First-principles data

perovskite SrSnO<sub>3</sub> (space group Pnma, No. 62), ion: Mn2+, site: Sr | a hybrid's calculation of manganese's light (HSE06 ΔSCF on r2SCAN+U's structure, scaled to measurement) | energy of Mn²⁺'s emission: 2.06 eV
hexagonal LiCdAlF<sub>6</sub> (lithium cadmium aluminum fluoride) (space group P-6c2, No. 188) | a hybrid's calculation of manganese's light (HSE06 ΔSCF on r2SCAN+U's structure, scaled to measurement) | energy of Mn²⁺'s emission: 2.46 eV
monoclinic Sr<sub>3</sub>La(CN<sub>2</sub>)<sub>2</sub>F<sub>5</sub> (space group Cm, No. 8) | a hybrid's calculation of manganese's light (HSE06 ΔSCF on r2SCAN+U's structure, scaled to measurement) | energy of Mn²⁺'s emission: 2.05 eV
monoclinic Mg<sub>3</sub>HgB<sub>6</sub>O<sub>13</sub> (space group Cm, No. 8), ion: Mn2+ | a hybrid's calculation of manganese's light (HSE06 ΔSCF on r2SCAN+U's structure, scaled to measurement) | energy of Mn²⁺'s emission: 2.33 eV
orthorhombic Mg<sub>3</sub>HgO<sub>2</sub>F<sub>4</sub> (space group Cmcm, No. 63) | a hybrid's calculation of manganese's light (HSE06 ΔSCF on r2SCAN+U's structure, scaled to measurement) | energy of Mn²⁺'s emission: 1.72 eV
orthorhombic Mg<sub>3</sub>(BO<sub>3</sub>)<sub>2</sub> (space group Pnnm, No. 58) | a hybrid's calculation of manganese's light (HSE06 ΔSCF on r2SCAN+U's structure, scaled to measurement) | energy of Mn²⁺'s emission: 1.83 eV
monoclinic Mg<sub>4</sub>ZnS<sub>5</sub> (magnesium zinc sulfide) (space group P2/m, No. 10) | a hybrid's calculation of manganese's light (HSE06 ΔSCF on r2SCAN+U's structure, scaled to measurement) | energy of Mn²⁺'s emission: 1.86 eV
tetragonal MgCd<sub>4</sub>S<sub>5</sub> (magnesium cadmium sulfide) (space group I-4, No. 82) | a hybrid's calculation of manganese's light (HSE06 ΔSCF on r2SCAN+U's structure, scaled to measurement) | energy of Mn²⁺'s emission: 2.16 eV
triclinic KCa<sub>7</sub>GaSn<sub>6</sub>Te<sub>7</sub>O<sub>42</sub> (space group P1, No. 1) | a hybrid's calculation of manganese's light (HSE06 ΔSCF on r2SCAN+U's structure, scaled to measurement) | energy of Mn²⁺'s emission: 1.76 eV
cubic MgHfF<sub>6</sub> (magnesium hafnium fluoride) (space group Fm-3m, No. 225) | a hybrid's calculation of manganese's light (HSE06 ΔSCF on r2SCAN+U's structure, scaled to measurement) | energy of Mn²⁺'s emission: 2.2 eV
trigonal NaCa<sub>4</sub>AlSn<sub>3</sub>Te<sub>4</sub>O<sub>24</sub> (space group P312, No. 149) | a hybrid's calculation of manganese's light (HSE06 ΔSCF on r2SCAN+U's structure, scaled to measurement) | energy of Mn²⁺'s emission: 2.47 eV
trigonal CaHfTeO<sub>6</sub> (space group P312, No. 149) | a hybrid's calculation of manganese's light (HSE06 ΔSCF on r2SCAN+U's structure, scaled to measurement) | energy of Mn²⁺'s emission: 2.46 eV
SrCaSn2O6 (space group Pmc21) | a hybrid's calculation of manganese's light (HSE06 ΔSCF on r2SCAN+U's structure, scaled to measurement) | energy of Mn²⁺'s emission: 2.05 eV
cubic Mg<sub>4</sub>Be<sub>6</sub>O(PO<sub>4</sub>)<sub>6</sub> (space group P23, No. 195) | a hybrid's calculation of manganese's light (HSE06 ΔSCF on r2SCAN+U's structure, scaled to measurement) | energy of Mn²⁺'s emission: 2.45 eV
tetragonal Li<sub>2</sub>ZnF<sub>4</sub> (lithium zinc fluoride) (space group P4<sub>1</sub>22, No. 91) | a hybrid's calculation of manganese's light (HSE06 ΔSCF on r2SCAN+U's structure, scaled to measurement) | energy of Mn²⁺'s emission: 2.01 eV
monoclinic Sr<sub>2</sub>CaWO<sub>6</sub> | a hybrid's calculation of manganese's light (HSE06 ΔSCF on r2SCAN+U's structure, scaled to measurement) | energy of Mn²⁺'s emission: 1.89 eV